First-principles data

Pd3P2S8 [P-3m1] by r2SCAN meta-GGA => volume 24.3 Å^3/atom [measured: volume = 22.54 Å³/atom (diffraction)]
Nd2Ti2O7 [P21/c] by r2SCAN meta-GGA => low-frequency dielectric constant 53.5 [measured: Nd2Ti2O7 (P21): static permittivity = 36 (ceramic, at 9.1 GHz)]